With MACE-MPA-0 (machine-learned potential), we obtain for KLaZr2O6 [P4/mmm] a GH of 79.35 GPa, a modulus of elasticity (Hill average) of 205.0 GPa, an elastic constant C11 of 291.9 GPa, an elastic constant C12 of 82.65 GPa, an elastic constant C13 of 99.61 GPa and an elastic constant C33 of 334.3 GPa.
Calculations on FePd [P6₃/mmc] with EAM (force field) yield a lowest optical-branch frequency at the BZ center (negative for an imaginary mode) of 57.29 1/cm.
Calculations on wurtzite GaAs [P63mc] (+1% biaxial strain in the (10-10) plane) with DFT-PBE (remark: without LO-TO splitting) yield a highest phonon wavenumber at q = 0 (without LO–TO splitting) of 254 1/cm. Experiment gives GaAs (P63mc) a highest zone-centre phonon of 267 cm⁻¹ (nanostructure, Raman scattering at room temperature).
Calculations on Ba₂ZrTiTe₆ [P3̄m1] with DFT-r2SCAN yield a calculated electronic band gap of 0.0 eV.
Calculations on Cd₄SSeTe₂ [Pm] with PET-OMat-S+D3(BJ) (machine-learned potential) yield a V/N of 31 Å^3/atom.
With CHGNet 0.3.0 (machine-learned potential), we obtain for BiRuO₃ [R3c] (remark: doubtful: it relaxed to a cell whose proportions differ from the given one's by over 8%; without LO-TO splitting) a highest phonon wavenumber at q = 0 (without LO–TO splitting) of 622 1/cm.
With revPBE, we obtain for SrCaTiSnO6 [I-4] a calculated minimum direct energy gap of 2.804 eV.
With DFT-PBEsol, we obtain for Mg₂SeTe [R3m] an elastic constant C33 of 66.91 GPa, an elastic constant C44 of 11.10 GPa, a Hill-averaged Poisson ratio of 0.354, a longitudinal sound velocity vl (polycrystalline) of 4.033 km s⁻¹, a transverse elastic wave velocity in the polycrystal of 1.916 km s⁻¹ and an elastic-constant Debye temperature TD of 207.4 K.
Calculations on FeCo₂O₄ spinel with DFT-PBE yield an enthalpy of formation of -1.1 eV/atom.
Calculations on Zr₂TaNbSi₄ [P2/m] (+1% biaxial strain in the (100) plane) with DFT-PBEsol yield an electronic density of states near the Fermi level (within about 0.2 eV) of 0.578 states/eV per atom, an E_strained − E_unstrained of 0.985 meV per atom and an average in-plane stress (tensile positive) of 0.882 GPa.
With rev-vdW-DF2, we obtain for TaW3S2Se6 [Pm] (remark: doubtful: it includes the strain energy of another functional's geometry) an enthalpy of formation of -0.7 eV/atom.
Calculations on SnSi2Ge3 [I-4m2] with DFT (LDA) (remark: doubtful: the gap is so narrow that the bands may be inverted) yield a hole eff. mass (directional harmonic avg.) of 0.110 m_e.
Calculations on ZrTiN₂ [P3̄m1] (on the lattice of ZrMoN2) with DFT-PBEsol yield an avg. NN distance rNN of 2.182 Å and an average nearest-neighbor distance at the 6-coordinate Ti site of 2.128 Å.
With r2SCAN+D3(BJ), we obtain for CdAlS2Cl [P2/m] (at 3 GPa) an electron effective mass m* of 0.31 m_e.
Calculations on MnCo3 [Pm-3m] with PET-OMat-S (machine-learned potential) yield a bulk modulus B of 111 GPa.
With LDA+U, we obtain for EuCd₂Sb₂ [P3̄m1] (at 6 GPa) (remark: doubtful) an electronic density of states near the Fermi level (within about 0.2 eV) of 0.050 states/eV per atom and a spin polarisation in the vicinity of the Fermi level of 47.92 %.
With r2SCAN+D3(BJ), we obtain for Sb₂I₂F₁₁ [C2] a b lattice parameter of 8.479 Å, a D_calc of 4.545 g cm⁻³, an avg. NN distance rNN of 1.988 Å and a cell angle beta (conventional cell) of 108.8 degrees. In experiments on it, a = 13.283, b = 8.314, c = 5.571 Å (single crystal, single-crystal X-ray diffraction, on the paper's own axes). In experiments on Sb2I2F11 (phase not stated), the density is 3.92 g/cm³ (X-ray density, single crystal X-ray diffraction).
With SevenNet-l3i5 (machine-learned potential), we obtain for WMoN₂Br₂ [P6̄m2] (remark: doubtful: it includes the strain energy of another functional's geometry) an enthalpy of formation of 0.4 eV/atom.
With DFT-PBEsol, we obtain for In₅GaBi₆ [P4̄m2] (-1.5% biaxial strain in the (100) plane) a V/N of 28 Å^3/atom.
Calculations on Ta2MnB2 [P4/mbm] with DFT-PBE yield an enthalpy of formation of -0.7 eV/atom.
With TPSS, we obtain for zinc-blende CdTe (+0.5% biaxial strain in the (110) plane) a V/N of 36 Å^3/atom. Experimentally, unstrained CdTe (F-43m) has a volume of 34.01 Å³/atom (diffraction).
Calculations on SrRu₂As₂ [I4/mmm] with MACE-MPA-0 (machine-learned potential) yield a V/N of 20 Å^3/atom.
Calculations on Li₃Ag₃I₅Br [P3m1] with DFT-r2SCAN (remark: doubtful: it includes the strain energy of another functional's geometry) yield an enthalpy of formation of -1.0 eV/atom.
Calculations on Bi2RuAlO6 [Fm-3m] with DFT-PBE (remark: doubtful) yield a maximum local spin moment of 0.539 μ_B.
Calculations on Ca₂BiNbO₆ [Amm2] with AM05 yield a calculated minimum direct energy gap of 3.164 eV.
Calculations on CdCl2-type NiCl₂ with LDA (VWN) yield a maximum local spin moment of 1.413 μ_B. Experimentally, it has an ordered moment of 2.11 μB (for Ni).
Calculations on Zr2SSe2Te [P3m1] (+1% uniaxial strain along [1-100]) with PBE+D3(BJ) yield a unit-cell edge length a of 3.704 Å, a c-axis lattice parameter of 25.19 Å, a D_calc of 5.585 g cm⁻³, an avg. NN distance rNN of 2.689 Å, a smallest first-neighbour distance of tellurium of 2.910 Å and a maximum first-shell Te–neighbour separation r_max of 2.933 Å.
Calculations on Sn2GeSi [P3m1] with PET-OMat-S (machine-learned potential) yield a bulk modulus B of 48 GPa.
Calculations on In [I4/mmm] with DFT-r2SCAN yield an electronic density of states near the Fermi level (within about 0.2 eV) of 0.425 states/eV per atom and an avg. Fermi velocity vF of 15.76 10⁵ m/s.
Calculations on Ba2VSbO6 [P4/mmm] with MACE-MPA-0 (machine-learned potential) yield an elastic constant C44 of 80.28 GPa.
Calculations on GeSi₂N₄ [Pm] with GFN1-xTB (tight binding) yield a V/N of 12 Å^3/atom.
Calculations on Cs2HfWCl6 [P-3m1] with DFT-r2SCAN yield a calculated minimum direct energy gap of 0.641 eV.